Compound; Symmetry; System; Method; Remark; Result; observed
Sr3Sb2O; Cmcm; -; r²SCAN+rVV10; -; net moment 0.00 μB/atom; -
ErCrF6; P312; -; r²SCAN+U; "4f moments left out; the magnetic order is undecided"; "largest atomic moment 2.41 μB; magnetisation 0.32 T; lead of parallel spins over the best other order 0.0 meV per magnetic atom"; -
Fe5Sn7; I4mm; -; r2SCAN meta-GGA; -; bulk modulus 65 GPa; -
HfNb6Mo2; C2/m; -; r2SCAN meta-GGA; -; bulk modulus 179 GPa; -
RbAgHfTe3; P21/m; -; r2SCAN meta-GGA; -; electronic permittivity by r2SCAN 8.47; -
Ca7ScTa32O88; P312; -; r2SCAN meta-GGA; -; volume 12.8 Å³/atom; -
La2Cu2Ga; Immm; -; r2SCAN meta-GGA; -; energy of formation -0.34 eV/atom; -
YSi3; I4/mmm; -; r2SCAN meta-GGA; -; "density 4.07 g/cm³; energy above competing phases 161 meV/atom; cohesive energy 4.85 eV/atom; states at Fermi level 0.34 per eV per atom"; -
cesium aluminate(111) surface; Fd-3m; atoms: as cut; HSE06, as a correction to r²SCAN+rVV10; -; "ionisation energy by HSE06 6.30 eV; electron affinity by HSE06 0.08 eV"; -
thorium oxytelluride; P4/nmm; F replacing O; a hydrogen-like model (on r²SCAN+rVV10's band mass); a hydrogen-like estimate; "defect's deepest level, from the nearer band edge 0.01 eV; dopant donor level below the conduction-band bottom 0.01 eV"; -
MnFeSi2; P2_1; -; r2SCAN meta-GGA; -; "density 6.11 g/cm³; energy above competing phases 37 meV/atom; cohesive energy 4.60 eV/atom; states at Fermi level 0.50 per eV per atom"; -
Nb3B2; P4/mbm; interstitial S; r2SCAN meta-GGA; with one B atom pushed out of its site, sensitive to the k-mesh, with the framework broken; binding energy of one added S atom -3.27 eV; -
TaRu3; Pm-3m; dilute-limit Pd incorporation; r2SCAN meta-GGA; -; "heat of solution of Pd -0.39 eV; heat of solution of Pd at saturation -0.10 eV; change of volume by one atom of Pd 0.7 Å³"; -
HfVO4; C2/m; -; r2SCAN meta-GGA; -; "density 6.27 g/cm³; energy above competing phases 59 meV/atom; cohesive energy 6.89 eV/atom"; -
monoclinic magnesium tungsten oxide(010) surface; -; against: Si; band alignment (HSE06, as a correction to r²SCAN+rVV10); -; "barrier for electrons from silicon by HSE06 1.17 eV; barrier for holes from silicon by HSE06 2.56 eV; limiting barrier from silicon by HSE06 1.17 eV"; -
LiUO3; R3c; -; r²SCAN+U; -; "density 7.60 g/cm³; energy above competing phases -34 meV/atom"; -
AlV3O9; C2/c; neutral vanadium-site vacancy; r²SCAN+U; -; change of the net moment by a vacancy 1 μB; -
hexagonal delafossite copper scandium oxide(10-10) surface; -; -; r2SCAN meta-GGA; -; ionization energy 4.90 eV; -
NaTbSi2O6; P-1; -; r2SCAN meta-GGA; -; bulk modulus 77 GPa; -
Zn2SiO4; I-42d; (110) surface; r²SCAN+rVV10; about 1.3 eV less on a face of like energy; "semilocal electron affinity 4.72 eV; semilocal ionisation energy 8.11 eV"; -
Sc16Co24Ir7Pd; C2/m; -; r2SCAN meta-GGA; -; bulk modulus 155 GPa; -
C14 zirconium dialuminide; P6_3/mmc; -; r²SCAN, from the Fermi surface; -; mean plasma frequency 1.98 eV; -
AgCuZnSiTeS3; P1; -; r2SCAN meta-GGA; -; "shear modulus 25 GPa; Young's modulus 68 GPa"; -
Sc2InN; P63/mmc; (10-10) surface; r2SCAN meta-GGA; -; surface energy 1.21 J/m2; -
TaPd7(001) surface; I4/mmm; -; r2SCAN meta-GGA; -; "adsorption energy of O by r2SCAN 1.17 eV; adsorption energy of CO by r2SCAN -2.03 eV; adsorption energy of O less that of CO by r2SCAN 3.20 eV"; -
Nb5Ga3; I4/mcm; -; r2SCAN meta-GGA; -; volume 16.8 Å³/atom; volume 16.78 Å³/atom (diffraction)
Ag2MgSiS4(110) surface; Pc; -; r²SCAN+rVV10; perhaps lowered by a distortion; surface energy 0.49 J/m2; -
Mn2Co; Imma; -; r2SCAN meta-GGA; -; net moment 1.65 μB/atom; -
Tb2Ni2Zn; Immm; (011) surface, no spin; r2SCAN meta-GGA; -; surface energy 1.29 J/m2; -
Be35NiSe36; P1; -; HSE06 hybrid DFT; -; calculated band gap 2.14 eV; -
B2 TmIr(110) surface; -; -; the study of adsorption in the RPA (on RPBE's orbitals and structures); -; energy of CO on one atom less that at its best other site, in the RPA -0.20 eV; -
NaNdO2(100) surface; I4_1/amd; -; r2SCAN meta-GGA; -; surface energy 0.76 J/m2; -